DFT results

At the HSE06 level, KOsBr6 in No. 166 shows a calculated E_gap of 1.27 eV.
At the HSE06 level, KCrP2S7 in C2 shows a calculated E_gap of 3.05 eV.
At the r2SCAN+rVV10 level, Ag3P2S8 in No. 164 shows a calculated E_gap of 0.00 eV.
According to HSE06, barium trimolybdate (BaMo3O10) in No. 14 has a calculated E_gap of 3.76 eV.
According to HSE06, Cs3SiS3 in No. 12 has a calculated E_gap of 3.44 eV.
At the HSE06 level, Rb3ThCl7 in Cm shows a calculated E_gap of 5.79 eV.
At the r2SCAN level, Zr2NbMoC4 in No. 160 shows a calculated E_gap of 0.00 eV.
According to r2SCAN+U, TlHgFeF6 in No. 163 has a calculated E_gap of 2.77 eV.
At the HSE06 level, Na4Ce3NdS8 in No. 166 (remark: 4f levels left out) shows a calculated E_gap of 2.89 eV.
At the HSE06 level, Tl2SrPuSe4 in P2/m shows a calculated E_gap of 0.52 eV.
At the HSE06 level, EuZrS3 in No. 62 shows a calculated E_gap of 0.95 eV. Experiment gives it an optical gap of 1.09 eV (at an unstated temperature, by ultraviolet-visible-near-infrared spectroscopy).
According to r2SCAN+U, CuZn3W4O16 in No. 3 has a calculated E_gap of 1.79 eV.